La2Co3Si3 (P4/nmm) by DFT (r2SCAN) => volume 18 Å³/atom
Sc2Cu2Be15 (C2/m, #12) by DFT-PBE => volume 10 Å³/atom
Tl2GeTe5 (P4/mbm) by r2SCAN+rVV10 => volume 32 Å³/atom
RbYS4 (P4/nbm, #125) by r2SCAN+rVV10 => volume 24 Å³/atom
KAuSe2 (Pmmm, #47) by DFT (r2SCAN) => volume 30 Å³/atom; vs measured: KAuSe2 (P4/mbm): volume = 27.16 Å³/atom (diffraction)
K2CuCd2O2(CO3)2 (Cmce, #64) by DFT (r2SCAN) => volume 12 Å³/atom
iron germanium sulfide (I-42m, #121) by DFT (r2SCAN) => volume 21 Å³/atom
LiNdO2 (R-3m) by DFT (r2SCAN) => volume 14 Å³/atom
S2Cl3 (P-1, #2) by r2SCAN+D4 => volume 28 Å³/atom
NaInS2 (P2, #3) by r2SCAN+rVV10 => volume 20 Å³/atom; vs measured: NaInS2 (R-3m): volume = 20.76 Å³/atom (diffraction)
Y2RhIr4AlB2 (P4/mbm, #127) by DFT (r2SCAN) => volume 14 Å³/atom
MgH2SO4F2 (P21/c) by r2SCAN+rVV10 => volume 11 Å³/atom
BaCo2O4 (Ama2, #40) by r2SCAN+U => volume 16 Å³/atom
Th3CoNi2Al3 (P-62m, #189) by DFT (r2SCAN) => volume 19 Å³/atom
Ni12Zn2P7 (P-6, #174) by DFT (r2SCAN) => volume 12 Å³/atom
K2LiAlSb2 (Ibam, #72) by DFT-PBE => volume 31 Å³/atom